DFT results

MACE-MPA-0 (machine-learned potential) gives Ta3CaN (Cmcm, orthorhombic) a lowest q = 0 optical phonon frequency ν_opt (minus sign if imaginary) of 39.60 cm^-1.
PET-OMat-S (machine-learned potential) predicts that LaLuCu2Ni2 (P-3m1, trigonal) has a mean atomic volume of 18 Å³ per atom.
r2SCAN predicts that MgSc3O (Pm-3m, cubic) has a D(E) averaged from about 0.2 eV below to about 0.2 eV above E_F of 0.523 states/eV per atom.
r2SCAN gives Ca2In3MnS8 (R-3m, rhombohedral) a reflectivity at 589 nm of 18.56 %, a n(589 nm) of 2.492, an Im(ñ) at 589 nm of 0.212, a n(193 nm) of 2.021 and an Im(ñ) at 193 nm of 1.709.
LDA predicts that Ti2GaC MAX phase (+1.2% axial strain in the [0001] direction) has a D(E) averaged from about 0.2 eV below to about 0.2 eV above E_F of 0.352 states/eV per atom.
PBEsol predicts that Ba2AuP (R3m) (remark: without LO-TO splitting) has an ω_max(Γ) of 202 cm^-1.
HSE06 predicts that LaGa2Si2 (P-3m1, trigonal) (in the unit cell of LaAl2Si2) has a D(E) averaged from about 0.2 eV below to about 0.2 eV above E_F of 0.367 states/eV per atom.
r2SCAN predicts that Ni2ZnSn4 (R-3m, rhombohedral) has a crystallographic density D_x of 8.027 g/cc, a ⟨d_NN⟩ of 2.593 Å, a unit cell dimension a of 4.270 Å, a cell length c of 25.85 Å and a ⟨d_NN⟩ (Ni site, 8-fold coordination) of 2.643 Å.
LDA gives MoReS2Te2 (P-6m2, hexagonal) (remark: doubtful: it includes the strain energy of another functional's geometry) an enthalpy of formation of -0.3 eV atom⁻¹.
AM05 gives TaNiCo2 (P4/mmm, tetragonal) a net magnetic moment μ of 0.1 μ_B/atom.
vdW-DF3-opt1 gives NbWMn4 (P-3m1) (+3% biaxial strain in the (0001) plane, other dimensions held) a calculated VBM–CBM gap of 0.0 eV.
PBEsol predicts that W2VSe4Te2 (P3m1, trigonal) has a net magnetic moment μ of 0.1 μ_B/atom.
HISS gives UNiSb2 (P4/nmm) (remark: not the ground state) a net magnetic moment μ of 0.5 μ_B/atom.
PBEsol+DMFT predicts that Ag3RhCo6 (P3m1, trigonal) has a largest lasting magnetic moment of any d shell in the paramagnetic regime of 1.530 μ_B, a largest instantaneous d-shell magnetic moment of 1.849 μ_B and a quasiparticle mass enhancement of 2.936.
r²SCAN+D3(BJ) gives VSn2Pt2S10 (P-3m1, trigonal) an enthalpy of formation of -0.6 eV atom⁻¹.
PBEsol gives NaHgPS4 (I-4, tetragonal) an enthalpy of formation of -0.5 eV atom⁻¹.
AM05 gives BaPb2Te3 (P-3m1, trigonal) ((0001)-plane biaxial strain: -1%) a calculated VBM–CBM gap of 1.3 eV.
MACE-MPA-0 (machine-learned potential) gives Sr3Ge2O7 (I4/mmm, tetragonal) (+3% axial strain in the [110] direction) a mean atomic volume of 13 Å³ per atom.
r2SCAN predicts that C14H18Br2At2N2 (P-1, triclinic) (+0.75% axial strain in the [100] direction) has a unit cell dimension a of 7.787 Å, a b lattice parameter of 8.391 Å, a cell length c of 8.742 Å, a crystallographic density D_x of 2.598 g/cc, a ⟨d_NN⟩ of 1.298 Å and a shortest bond length from N to its first coordination sphere of 1.351 Å.
rVV10 predicts that C4H16Cl6N2Pt (Immm, orthorhombic) (external pressure of 2 GPa) (remark: doubtful) has a direction-averaged hole mass m_h (harmonic mean) of 3.988 mₑ.
SevenNet-0 (machine-learned potential) predicts that RuIrO4 (Pmn21, orthorhombic) has a lowest q = 0 optical phonon frequency ν_opt (minus sign if imaginary) of 88.34 cm^-1.
HSE06 predicts that Cs2BiSbO4 (C2, monoclinic) has a calculated VBM–CBM gap of 3.3 eV.
HSE06 gives Sc2CoAs (Amm2, orthorhombic) ((010)-plane biaxial strain: +1.2%) a mean atomic volume of 17 Å³ per atom.
PBEsol predicts that Cd2GeSiN4 (I-4, tetragonal) has a mean atomic volume of 12 Å³ per atom.
LDA gives CoCuP (F-43m, cubic) an enthalpy of formation of -0.3 eV atom⁻¹.
DD-r²SCANH gives MgCdTe2 (P-4m2, tetragonal) a calculated smallest direct gap of 2.669 eV.
rVV10 predicts that C20H18 (C2, monoclinic) (external pressure of 1.5 GPa) (remark: without LO-TO splitting) has an ω_max(Γ) of 3120 cm^-1.
EAM (force field) predicts that Ni2AgCu5 (Pmm2) (-2% uniaxial strain along [100]) has an E_strain of 1.640 meV per atom and a uniaxial normal stress (compression negative) of -2.279 GPa.
r²SCAN+rVV10 gives Nb3Mo3SnGe (R3, rhombohedral) an enthalpy of formation of -0.3 eV atom⁻¹.
Experimentally, C6H21BN3P (Cc) has a volume of 8.66 Å³/atom (158 K, diffraction). optPBE-vdW gives C6H21BN3P (Cc, monoclinic) a mean atomic volume of 8 Å³ per atom.
rev-vdW-DF2 gives YAgSTe (R-3m, rhombohedral) an effective mass of electrons of 0.58 mₑ.
optB88-vdW gives TiPt2Al (P4/mmm, tetragonal) ((001)-plane biaxial strain: -3%) a lowest q = 0 optical phonon frequency ν_opt (minus sign if imaginary) of 72.35 cm^-1.